compound & space group & system & method & remark & result & measured \\
\hline
CdZn$_2$SeTe$_2$ & P3m1, trigonal & - & HSE06 & - & calculated smallest direct gap 1.025 eV & - \\
ordered In$_{0.5}$Al$_{0.5}$Sb$_{0.25}$As$_{0.75}$ & P3m1, trigonal & - & PBEsol & doubtful: the gap is so narrow that the bands may be crossed or inverted & calculated smallest direct gap 0.135 eV & - \\
SnC$_2$N$_2$Se$_2$ & P$\bar{1}$, triclinic & - & evGW0@r2SCAN & - & calculated smallest direct gap 3.705 eV & - \\
PbSn$_2$Se$_3$ & Immm, orthorhombic & +2.25% (001) biaxial strain, out-of-plane dimension fixed & r2SCANh & - & calculated smallest direct gap 0.361 eV; energy relative to the unstrained cell 12.41 meV/atom; mean in-plane stress, positive in tension 2.839 GPa & - \\
ScAgV$_2$O$_7$ & C2, monoclinic & - & WC & - & calculated smallest direct gap 2.175 eV & - \\
Ba$_2$CaRuS$_6$ & I4/m, tetragonal & - & r2SCAN & - & calculated smallest direct gap 0.562 eV & - \\
SnBi$_4$S$_7$ & Cm, monoclinic & uniaxial [100] strain of -4.5%, laterally clamped & B3PW91 & - & calculated smallest direct gap 1.173 eV & - \\
Ag$_2$InF$_5$ & Cmcm, orthorhombic & (010) in-plane biaxial strain of -1% & evGW0@r2SCAN & - & calculated smallest direct gap 4.341 eV & - \\
C5H5I3GaN & P21/c & - & HSE06+D3(BJ) & - & calculated smallest direct gap 4.019 eV; hole mass (harmonic mean over directions) 3.024 m_e & - \\
PbCdSTe & R3m, rhombohedral & (0001) in-plane biaxial strain of +1.5% & HSE06 & - & calculated smallest direct gap 1.110 eV; energy relative to the unstrained cell 3.019 meV/atom; mean in-plane stress, positive in tension 1.244 GPa & - \\
ordered In$_{0.25}$Al$_{0.75}$N & Pm, monoclinic & +3% (001) biaxial strain, out-of-plane dimension fixed & rev-vdW-DF2 & - & calculated smallest direct gap 1.889 eV & - \\
C$_8$H$_2$Cl$_4$O$_4$ & C2/m, monoclinic & - & BEEF-vdW & - & calculated smallest direct gap 3.649 eV & - \\
HgZnSe2 & Cm & -1.5% uniaxial strain along [11-20] & HSE06 & - & calculated smallest direct gap 0.701 eV; energy relative to the unstrained cell 0.816 meV/atom; uniaxial stress, positive in tension -0.843 GPa & - \\
Cu$_2$CdGeTe$_4$ & I$\bar{4}$, tetragonal & -4.5% (001) biaxial strain, out-of-plane dimension fixed & HSEsol & - & calculated smallest direct gap 0.621 eV & - \\
Tl$_2$SeCl$_4$Br$_2$ & I4/mmm, tetragonal & (001) in-plane biaxial strain of +1.5% & r2SCAN & - & calculated smallest direct gap 2.521 eV & - \\
cesium silicofluoride & Fm$\bar{3}$m, cubic & (111) in-plane biaxial strain of -2% & HSE06 & - & calculated smallest direct gap 9.194 eV; energy relative to the unstrained cell 1.345 meV/atom; mean in-plane stress, positive in tension -0.550 GPa & - \\
C$_8$H$_8$Br$_4$ & P2$_1$/c, monoclinic & - & r2SCAN+D3(BJ) & - & calculated smallest direct gap 3.590 eV & - \\
ScGe$_2$BiTe$_5$ & P3m1, trigonal & (0001) in-plane biaxial strain of -1% & vdW-DF-C09 & - & calculated smallest direct gap 0.725 eV & - \\
ordered Sn$_{0.5}$Ge$_{0.5}$O & Pc, monoclinic & - & DD-RSH-CAM & - & calculated smallest direct gap 3.161 eV; median energy of the optical transitions 5.965 eV & - \\
Sc$_2$InSbO$_6$ & R3, rhombohedral & in the unit cell of Sc$_2$BiSbO$_6$ & B3LYP & - & calculated smallest direct gap 3.552 eV & - \\
Au$_2$HgSiS$_2$Se$_2$ & Fmm2, orthorhombic & in the unit cell of Ag$_2$HgSiS$_2$Se$_2$ & HSE06 & - & calculated smallest direct gap 0.424 eV & - \\
C5FeO5 & C2/c & - & r2SCAN0 & - & calculated smallest direct gap 5.878 eV & - \\
stannic sulfide & - & sheet, +2.4% in-plane biaxial strain & HSE06@PBE & - & calculated smallest direct gap 2.664 eV & - \\
Zr$_4$N$_2$O$_5$ & I4cm, tetragonal & (110) in-plane biaxial strain of +1% & PBEsol & - & calculated smallest direct gap 2.467 eV & - \\
ordered Ti$_{0.25}$Zr$_{0.75}$SSe & P3m1, trigonal & - & M11-L & - & calculated smallest direct gap 0.976 eV & - \\
Cs$_2$TaSBr$_5$ & I4mm, tetragonal & - & GW (G0W0 from r2SCAN) & - & calculated smallest direct gap 4.162 eV & - \\
BeHg3Te4 & I-42m & - & PBE0 & - & calculated smallest direct gap 1.389 eV & - \\
paratellurite (tellurium(IV) oxide) & - & (001) in-plane biaxial strain of +3% & HSE06 & - & calculated smallest direct gap 4.066 eV; median energy of the optical transitions 7.765 eV; energy relative to the unstrained cell 4.881 meV/atom; mean in-plane stress, positive in tension 1.971 GPa & unstrained TeO2 (alpha-TeO2 (paratellurite), P41212): smallest direct gap 3.79 eV (powder, diffuse reflectance spectroscopy) \\
C5H6N2O5 & P-1 & at 4 GPa & r2SCAN0 & - & calculated smallest direct gap 4.584 eV & - \\
MgCdZn$_4$O$_6$ & P3, trigonal & - & HSEsol & - & calculated smallest direct gap 2.431 eV & - \\
Zn$_2$HfSnO$_6$ & R3, rhombohedral & - & LDA & - & calculated smallest direct gap 2.410 eV & - \\
VOBr$_3$ & Aem2, orthorhombic & - & rev-vdW-DF2 & - & calculated smallest direct gap 1.970 eV & - \\